First-principles data

PBE+D3(BJ) run on epsilon-InSe finished: unit-cell parameter a = 4.024 Å, c-axis length = 16.56 Å, crystallographic density D_x = 5.543 g/cm³, average nearest-neighbor distance = 2.655 Å, smallest first-neighbour distance of selenium = 2.655 Å, longest Se–neighbour distance in the first coordination sphere = 2.656 Å [measured: a = 4.005, c = 16.64 Å (X-ray diffraction); InSe (rhombohedral, R3m): density 5.53 g/cm³]
PET-OMat-S+D3(BJ) (machine-learned potential) run on GaScAlN3 (Imm2) finished: formation energy per atom = -1.18 eV atom⁻¹
DFT-PBEsol run on Ta3VO10 (Pm) finished: frequency of the lowest Γ-point optical mode (negative values denote imaginary frequencies) = -135.6 cm-1, mean clamped-ion dielectric constant = 5.656, n_∞ (orientational average) = 2.378
PBE0 run on Mo2SSe3 (P3m1) finished: computed E_g (direct) = 2.452 eV
revPBE run on CuAu-I ordered InGaAs2, +1.5% biaxial strain in the (001) plane, other dimensions held (remark: without LO-TO splitting) finished: top zone-centre optical mode = 217 cm-1
DFT-PBEsol run on L10-ordered MnGa finished: unit-cell parameter a = 2.672 Å, c-axis length = 3.577 Å, crystallographic density D_x = 8.103 g/cm³, average nearest-neighbor distance = 2.602 Å
MACE-MPA-0 (machine-learned potential) run on Hf2NbCr2N5 (R3m), -1% biaxial strain in the (0001) plane finished: V/N = 10.3 A^3/atom
AM05 run on Ca3In2 (P4/mbm) (remark: doubtful) finished: DOS within ~0.2 eV of E_F = 0.655 states/eV per atom